Simulation summary

r2SCAN predicts that rock-salt lead monoselenide (1 GPa) has a calculated band gap of 0.61 eV. Experiment gives PbSe (halite, Fm-3m) at ambient pressure a band gap of 0.26 eV (298 K).
PBE predicts that ScGaN2 (space group R-3m, No. 166) has a calculated band gap of 1.45 eV.
AM05 predicts that VCoSi (space group F-43m) has a volume of 12.9 Å³ per atom. In the lab, VCoSi (Pnma) shows a volume of 12.23 Å³/atom (293 K, diffraction).
LDA gives VNbO5 (space group Pm, No. 6) (remark: doubtful: it includes the strain energy of another functional's geometry) an energy of formation of -2.73 eV per atom.
PBEsol predicts that ScInN2 (space group R-3m, No. 166) (ε = +1.5% along [0001], all other strain components zero) has a mean electronic relative permittivity of 9.482.
SevenNet-0 (machine-learned potential) predicts that Ti3WSi8 (space group Amm2, No. 38) has a volume of 14.3 Å³ per atom.
PET-OMat-S (machine-learned potential) gives Mg3ZnS4 (space group Pm-3m, No. 221) (6 GPa) an enthalpy relative to the R-3m structure of -5.34 meV/atom.
r2SCAN gives Th3B2C3 (space group P2/m, No. 10) (uniaxial strain ∥ [001]: -2%) a volume of 16.0 Å³ per atom.
HSE06 predicts that a 2D sheet of HfSSe (remark: doubtful) has an electron affinity of 4.81 eV.
GW (G0W0@PBEsol) predicts that zinc-blende ZnS (space group F-43m, No. 216) (uniaxial strain ∥ [111]: -2%) has a calculated smallest direct gap of 3.270 eV. As measured, unstrained ZnS (sphalerite, F-43m) has a band gap of 3.7 eV (0 K).
LDA predicts that Pb2AlNbO6 (space group P4/mmm) (+0.5% biaxial strain in the (001) plane) has a volume of 11.9 Å³ per atom.
PET-OMAD-S+D3(BJ) (machine-learned potential) predicts that Cs2TeCl3Br3 (space group R3m, No. 160) has a shear modulus (Hill average) of 8.55 GPa, a Young's modulus (Hill average) of 21.78 GPa, an elastic constant C11 of 28.68 GPa, an elastic constant C12 of 10.04 GPa, an elastic constant C13 of 8.96 GPa and an elastic constant C33 of 31.62 GPa.
PBE+SOC gives Cd2SSe (space group P3m1, No. 156) a volume of 27.8 Å³ per atom.
PBE predicts that Ba2TiRuO6 (space group Amm2) has a longest distance from Ba to its first shell of neighbours of 2.874 Å.
PBE gives MgCu2VO4 (space group P-6m2, No. 187) a lattice constant a of 3.308 Å, a lattice constant c of 9.872 Å, a density of 4.727 g/cm³, a mean distance to the nearest neighbour of 1.936 Å, a shortest distance from V to its first shell of neighbours of 1.875 Å and a longest distance from V to its first shell of neighbours of 1.910 Å.
PBE gives BeZn2S2Se (space group P3m1, No. 156) (remark: without LO-TO splitting) a top optical phonon of 569 cm⁻¹.
PBEsol gives InGa3Sb4 (space group P3m1, No. 156) ((0001) biaxial strain, ε = -1.5%) a lattice constant a of 4.316 Å, a lattice constant c of 14.56 Å, a density of 5.734 g/cm³, a mean distance to the nearest neighbour of 2.656 Å, a shortest distance from Ga to its first shell of neighbours of 2.642 Å and a longest distance from Ga to its first shell of neighbours of 2.657 Å.
PET-OMat-S (machine-learned potential) gives Al2PSb (space group P-4m2, No. 115) (remark: without LO-TO splitting) a top optical phonon of 371 cm⁻¹.
GW (G0W0@PBE) gives Li3SI (space group R3) a calculated band gap of 5.07 eV.
r2SCAN predicts that PdRu3GeSi3 (space group Pm) has a volume of 14.0 Å³ per atom.
r2SCAN+rVV10 gives MgZnSi2As4 (space group I-4, No. 82) (uniaxial strain ∥ [110]: -3.6%) a hole mass (harmonic mean over directions) of 0.246 m_e.
PBEsol predicts that BaCaPt3O8 (space group R3m) has a calculated smallest direct gap of 0.597 eV.
r2SCAN+D4 gives LiF (lithium fluoride) a volume of 7.8 Å³ per atom. In the lab, it shows a volume of 8.17 Å³/atom (diffraction).
PET-OMAD-S (machine-learned potential) gives BaCaW2O8 (space group I-4, No. 82) ((001) plane strained biaxially by -1.5%, remaining dimensions unchanged) an energy relative to the unstrained cell of 3.773 meV/atom and a mean in-plane stress, positive in tension of -2.866 GPa.
WC+SOC gives ZrWAlC (space group P-3m1) (P3m1 order with 17% unlike pairs) a density of states within about 0.4 eV of the Fermi level of 0.394 states/eV per atom.
PBEsol predicts that V3WSi8 (space group Immm) (remark: doubtful: it includes the strain energy of another functional's geometry) has an energy of formation of -0.51 eV per atom.
r2SCAN predicts that Ru (elemental ruthenium) has a density of 12.39 g/cm³, a mean distance to the nearest neighbour of 2.646 Å, a lattice constant a of 2.706 Å, a lattice constant c of 4.271 Å and a mean distance from the Ru site to its 12 nearest neighbours of 2.676 Å. Experimentally, it has a density of 12.45 g/cm³ (wrought metal) and a = 2.7, c = 4.27 Å (hcp, 293 K).
HSE06@PBE gives InGaPAs (space group I2_12_12_1, No. 24) (uniaxial strain ∥ [010]: -1.5%) a calculated smallest direct gap of 1.094 eV.
r2SCAN gives Mg2Zn3O5 (space group Cm) (-1.5% biaxial strain in the (001) plane) a longest distance from Mg to its first shell of neighbours of 1.961 Å and a strain normal to the (001) plane of 1.953 %.
rVV10 gives SnZnO2 (space group P4mm) (at 3 GPa) a volume of 15.7 Å³ per atom.
CHGNet 0.3.0 (machine-learned potential) predicts that Li2MgMn3O8 (space group R-3m, No. 166) ((0001) plane strained biaxially by -2.4%, remaining dimensions unchanged) has an energy relative to the unstrained cell of 9.516 meV/atom and a mean in-plane stress, positive in tension of -6.597 GPa.
PBEsol predicts that NiZnGa4 (space group C2/m) (-0.75% biaxial strain in the (001) plane) has a density of states within about 0.2 eV of the Fermi level of 0.315 states/eV per atom and a mean in-plane stress, positive in tension of -1.116 GPa.